Computed values

* face-centered cubic Y: GGA-PBE mean atomic volume 32 Å³/atom; vs measured: Y (P63/mmc): volume = 33.79 Å³/atom (diffraction)
* SnGeBi<sub>4</sub>Te<sub>8</sub>, 2D slab, uniaxial strain of +3% in the sheet plane, transverse to the shortest primitive vector: rev-vdW-DF2 electron affinity (EA) 4.6 eV
* SnSi2 (Imm2): PBE0@PBE calculated smallest valence-to-conduction band gap at the same k-point 1.864 eV
* Ga<sub>3</sub>Lu (No. 221): GGA-PBEsol density 8.962 g/cm3, ⟨d<sub>NN</sub>⟩ 2.930 angstrom, a-axis lattice constant 4.144 angstrom, average distance from the Ga site to its 12 nearest neighbors 2.930 angstrom; vs measured: a = 4.19 Å (Cu3Au type)
* ordered Hf<sub>0.5</sub>Ti<sub>0.5</sub>Si<sub>2</sub> (No. 38), +2% uniaxial deformation along [001]: GGA-PBEsol maximum first-shell bond length around titanium 2.792 angstrom, average lateral strain -0.403 %
* ordered In<sub>0.5</sub>Ga<sub>0.5</sub>N (No. 8): HSE06@PBE calculated VBM–CBM gap 1.7 eV; vs measured: In0.5Ga0.5N (alloy, wurtzite, P63mc): band gap = 1.75 eV (film, 295 K, optical absorption)
* SnGeSSe (No. 26), +1% uniaxial deformation along [001]: DFT-LDA mean atomic volume 22 Å³/atom
* FePdCo (No. 164): MACE-MPA-0 (machine-learned potential) min. optical phonon freq. at Γ (imag. as negative) 51.03 cm⁻¹